DFT results

Crystal & Space group & System & Functional & Computed band gap [eV] & lab value \\
\hline
delafossite AgScO₂ & R3̄m, no. 166 & - & r2SCAN meta-GGA & 2.52 & optical gap = 3.8 eV (powder, diffuse reflectance) \\
Co₃Ni & P4/mmm, no. 123 & - & HSE06 hybrid DFT & 0.00 & - \\
WFeCo₄ & F4̄3m, no. 216 & - & HSE06 hybrid DFT & 0.00 & - \\
Ag₂ZnCdInGa & Pm, no. 6 & superlattice period 1 + 1 & SCAN+rVV10 & 0.00 & - \\